Calculated properties

According to vdW-DF3-opt2, chromium difluoride [P21/c, no. 14] has an atomic volume of 13.1 Å^3/atom. Experiment gives it a volume of 12.96 Å³/atom (diffraction).
According to SCAN, ScCl3 [R-3] has an atomic volume of 26.6 Å^3/atom. Measurements on it find a volume of 26.11 Å³/atom (293 K, diffraction).
According to DFT (LDA), BiNbO4 [Pnna] has an atomic volume of 13.4 Å^3/atom. As measured, it has a volume of 13.83 Å³/atom (diffraction).
At the DFT (PBEsol) level, DyNiSb [F-43m] shows an atomic volume of 20.4 Å^3/atom. When it is measured, the volume is 20.92 Å³/atom (diffraction).
At the DFT (r2SCAN) level, B11 TiAu [P4/nmm] shows an atomic volume of 16.9 Å^3/atom. As measured, TiAu (Pm-3m) has a volume of 17.23 Å³/atom (diffraction).
According to DFT (PBEsol), skutterudite cobalt triphosphide has an atomic volume of 13.9 Å^3/atom. Experiment gives it a volume of 14.33 Å³/atom (diffraction).
According to DFT (r2SCAN), alpha-iron tetraphosphide has an atomic volume of 14.4 Å^3/atom. Measurements on FeP4 (C2221) find a volume of 14.13 Å³/atom (diffraction).
According to vdW-DF2, potassium disilicate [Cc, no. 9] has an atomic volume of 15.9 Å^3/atom. When it is measured, the volume is 15.15 Å³/atom (150 K, diffraction).
At the vdW-DF3-opt2 level, CaPtO3 [Cmcm, no. 63] shows an atomic volume of 11.4 Å^3/atom. As measured, CaPtO3 (Cmcm) has a volume of 11.40 Å³/atom (diffraction).
According to OFR2, Fe7C3 [Pnma] has an atomic volume of 8.9 Å^3/atom. In experiments on it, the volume is 9.31 Å³/atom (diffraction).
According to r2SCANh, 1T-vanadium dichloride has an atomic volume of 22.7 Å^3/atom.
According to rVV10, ThS [Fm-3m] has an atomic volume of 24.2 Å^3/atom. As measured, it has a volume of 22.93 Å³/atom (diffraction).
At the PET-MAD (a learned potential that was trained on r2SCAN), at its own relaxed structure and not DFT's level, phenacite (beryllium silicate) shows an atomic volume of 8.8 Å^3/atom. Experiment gives it a volume of 8.82 Å³/atom (diffraction).
At the OFR2 level, CoSn-type RhPb shows an atomic volume of 20.6 Å^3/atom. In experiments on it, the volume is 20.61 Å³/atom (diffraction).
According to revTPSS, rhenium(III) chloride [R-3m, no. 166] (remark: it relaxed far from the starting structure) has an atomic volume of 35.1 Å^3/atom. When it is measured, the volume is 26.13 Å³/atom (diffraction).
At the revTPSS level, Pb7O4(BO3)Br3 [C2/c, no. 15] shows an atomic volume of 21.5 Å^3/atom. Experiment gives Pb7O4(BO3)Br3 (C2/c) a volume of 21.17 Å³/atom (293 K, diffraction).